Compound	Space group	System	Method	Remark	Result	measured
silver bismuth telluride	I-42d	-	PET-OMat-S (machine-learned potential)	-	E_f -0.1 eV per atom	-
KIBr	Cm	-	DFT-r2SCAN	-	E_f -1.4 eV per atom	-
Co₂Ag₃Al₃	P4/mmm	-	SCAN+rVV10	-	density of electronic states g(E) within roughly 0.2 eV on either side of the Fermi level 0.340 states/eV per atom; spin polarization near the Fermi level -13.52 %; largest on-site spin moment 1.246 Bohr magnetons	-
Ti₅Co₄Ag	P4/mmm	+0.5% [110] uniaxial strain	DFT-r2SCAN	-	density of electronic states g(E) within roughly 0.2 eV on either side of the Fermi level 0.624 states/eV per atom; spin polarization near the Fermi level 55.60 %; largest on-site spin moment 1.243 Bohr magnetons	-
Al₃In₂N₅	Immm	in the unit cell of Sc₃In₂N₅	DFT-PBEsol	-	softest optical mode frequency at q = 0 (negative if unstable) -249.7 1/cm	-
Hg₂ZnSTe₂	I-4m2	-	DFT-r2SCAN	without LO-TO splitting	highest Γ-point phonon frequency 225 1/cm	-
Sr₃MnFeO₇	I4mm	-	DFT-r2SCAN	-	density of electronic states g(E) within roughly 0.4 eV on either side of the Fermi level 0.105 states/eV per atom; spin polarization near the Fermi level 53.25 %; largest on-site spin moment 3.142 Bohr magnetons	-
Ti₄CrMoPt₂	P4/mmm	-	DFT (LDA)	-	theoretical band gap E_g 0.0 eV	-
OsPt₆Ni	P4/mmm	-	MS0	-	density of electronic states g(E) within roughly 0.2 eV on either side of the Fermi level 1.050 states/eV per atom; spin polarization near the Fermi level -6.14 %; largest on-site spin moment 0.980 Bohr magnetons	-
AgZn₅	Cmmm	ε_biax = +2.4% in the (001) plane	DFT-r2SCAN	-	average volume per atom 15 Å³/atom	-
IrBiS	P213	-2.4% uniaxial strain along [001]	DFT-HSE06	-	CBM effective mass 1.11 mₑ	-
Gd₂AgZn	P4/mmm	ε_biax = -1% in the (001) plane	optB88-vdW+U+SOC	-	density of electronic states g(E) within roughly 0.2 eV on either side of the Fermi level 0.734 states/eV per atom; largest on-site spin moment 6.983 Bohr magnetons; magnitude of the largest atomic orbital magnetic moment 0.006 Bohr magnetons	-
CuAu-ordered CuInS2	P-4m2	+0.8% biaxial strain in the (001) plane	DFT-r2SCAN	-	average volume per atom 21 Å³/atom	unstrained CuInS2 (I-42d): volume 21.04 Å³/atom (diffraction)
InGa₆N₄Sb₃	Cm	-	DFT-r2SCAN	-	mean distance between the nitrogen site and the 4 closest atoms 2.067 Å	-
Al₂GaN₂As	I4mm	-	DFT-HSE06	-	density of electronic states g(E) within roughly 0.2 eV on either side of the Fermi level 0.154 states/eV per atom	-
Lu₂NbVO₈	C2	under 4.5 GPa	DFT-HSE06	-	theoretical band gap E_g 4.1 eV	-
SnSi5N8	Pm	-	PET-OMat-S (machine-learned potential)	-	average volume per atom 12 Å³/atom	-
Nb2PtCo3	R-3m	+2% uniaxial strain along [1-100]	DFT-r2SCAN	-	average volume per atom 14 Å³/atom	-
MgLu₂O₄	Cmce	-	DFT-HSE06	-	unit-cell edge length a 5.328 Å; cell length b 11.36 Å; cell length c 5.503 Å; D_calc 8.738 g/cm³; average nearest-neighbor distance ⟨d_NN⟩ 2.037 Å	-
Sr2Zn3Al	P-6m2	-2% biaxial strain in the (11-20) plane	DFT-r2SCAN	-	unit-cell edge length a 4.489 Å; cell length c 8.401 Å; D_calc 4.440 g/cm³; average nearest-neighbor distance ⟨d_NN⟩ 2.815 Å; shortest bond length from Zn to its first coordination sphere 2.570 Å; longest Zn bond length in the first coordination shell 2.635 Å	-
gamma-tellurium dioxide	-	-	optB88-vdW	-	CBM effective mass 0.74 mₑ	-
Cd₃HgZn₆S₁₀	Pm	-	OFR2	doubtful: it includes the strain energy of another functional's geometry	E_f -0.7 eV per atom	-
CsLi3Ta4O12	Im-3	-	DFT-PBEsol	-	D_calc 7.702 g/cm³; average nearest-neighbor distance ⟨d_NN⟩ 2.072 Å; unit-cell edge length a 7.726 Å; mean distance between the cesium site and the 12 closest atoms 2.799 Å	-
Ru₄O₅	Cmcm	-	DFT-HSE06	-	theoretical band gap E_g 0.0 eV	-
Pd₃PtCu₄	P4/mmm	P4/mmm-ordered, unlike-pair fraction 50%	DFT-PBEsol	-	density of electronic states g(E) within roughly 0.4 eV on either side of the Fermi level 1.145 states/eV per atom; configurational energy (Im-3m ordering taken as zero) 3.234 meV/atom	-
TiNbCo₂Cu	P4₂/mnm	-	PET-OMat-S (machine-learned potential)	-	speed of sound (shear waves, polycrystal) 2.648 km s⁻¹; Debye temperature Θ_D from the average sound velocity 369.8 K	-
CsTl₂TaSe₄	I-42m	-	DFT-r2SCAN	doubtful	CBM effective mass 1.23 mₑ	-
Ta2V	I4/mmm	-	r2SCAN+rVV10	-	theoretical band gap E_g 0.0 eV	-
CoIn₂GeO₆	R3	-	CHGNet 0.3.0 (machine-learned potential)	-	C44 24.11 GPa; ν_H 0.333; longitudinal sound velocity v_l (polycrystalline) 4.421 km s⁻¹; speed of sound (shear waves, polycrystal) 2.215 km s⁻¹; Debye temperature Θ_D from the average sound velocity 327.3 K	-
ZrNbO₄	R-3m	-1% [0001] uniaxial strain	DFT-r2SCAN	-	average volume per atom 11 Å³/atom	-
Ta4W5	C2/m	-	PET-OMat-S (machine-learned potential)	-	softest optical mode frequency at q = 0 (negative if unstable) 110.2 1/cm	-
C₁₆H₂₄Cl₂N₂O₄	P-1	ε_biax = -2% in the (001) plane	r2SCAN+D3(BJ)	-	E_strained − E_unstrained 0.704 meV/atom; average in-plane stress (tensile positive) -0.662 GPa	-